PBE gives tetragonal strontium silicide SrSi2 in I4/mmm a C44 of -13.48 GPa. PBEsol predicts that cubic Li-Sc compound LiSc in Pm-3m has a C44 of 30.82 GPa, a Hill-averaged Poisson ratio of 0.271, a longitudinal sound velocity vl (polycrystalline) of 5.578 km s⁻¹, a polycrystalline transverse sound velocity of 3.126 km s⁻¹ and a Debye temperature (elastic) of 378.3 K. PBEsol gives trigonal Sn3SSe2 in P-3m1 (at the lattice parameters of Pb3SSe2) (remark: doubtful) a C44 of 38.28 GPa, a Hill-averaged Poisson ratio of 0.219, a longitudinal sound velocity vl (polycrystalline) of 3.777 km s⁻¹, a polycrystalline transverse sound velocity of 2.265 km s⁻¹ and a Debye temperature (elastic) of 247.3 K. When unstrained TiC (phase not stated) is measured, the Poisson's ratio is 0.19 (near-stoichiometric). PBEsol gives cubic titanium carbide TiC in Fm-3m (at the lattice parameters of HfC) a C44 of 134.6 GPa, a Hill-averaged Poisson ratio of 0.123, a longitudinal sound velocity vl (polycrystalline) of 7.478 km s⁻¹, a polycrystalline transverse sound velocity of 4.904 km s⁻¹ and a Debye temperature (elastic) of 692.6 K. MACE-MPA-0 (machine-learned potential) predicts that hexagonal Fe-Cu-Sn compound Fe3Cu3Sn2 in P-6m2 has a C44 of 40.61 GPa. PET-OMat-S+D3(BJ) (machine-learned potential) predicts that trigonal indium gallium telluride InGa3Te4 in P3m1 has a C44 of 11.40 GPa and a Hill-averaged Poisson ratio of 0.253. SevenNet-l3i5 (machine-learned potential) predicts that tetragonal Ni-Cu-Al compound NiCuAl4 in P4/mmm has a C44 of 45.76 GPa. PET-OMat-S (machine-learned potential) predicts that tetragonal iron cobalt magnesium carbide Fe3Co3Mg2C2 in P4mm has a C44 of 77.64 GPa, a Hill-averaged Poisson ratio of 0.241, a longitudinal sound velocity vl (polycrystalline) of 6.659 km s⁻¹, a polycrystalline transverse sound velocity of 3.887 km s⁻¹ and a Debye temperature (elastic) of 578.9 K. In experiments on NbP (I41md), the C44 is 109 GPa (tetragonal non-centrosymmetric, single crystal, 77 K, ultrasound pulse-echo). LAK predicts that NbP in I41md has a C44 of 88.79 GPa, a Hill-averaged Poisson ratio of 0.260, a longitudinal sound velocity vl (polycrystalline) of 7.160 km s⁻¹, a polycrystalline transverse sound velocity of 4.078 km s⁻¹ and a Debye temperature (elastic) of 529.5 K. SevenNet-l3i5 (machine-learned potential) gives rhombohedral Ga5P3As2 in R3m a C44 of 31.02 GPa. PET-OMat-S (machine-learned potential) predicts that TaNbO4 in I41md has a C44 of 87.18 GPa, a Hill-averaged Poisson ratio of 0.308, a longitudinal sound velocity vl (polycrystalline) of 6.992 km s⁻¹, a polycrystalline transverse sound velocity of 3.680 km s⁻¹ and a Debye temperature (elastic) of 532.2 K. SevenNet-l3i5 (machine-learned potential) predicts that scheelite-type ReNaO4 has a C44 of 9.59 GPa, a Hill-averaged Poisson ratio of 0.315, a longitudinal sound velocity vl (polycrystalline) of 2.696 km s⁻¹, a polycrystalline transverse sound velocity of 1.401 km s⁻¹ and a Debye temperature (elastic) of 189.8 K.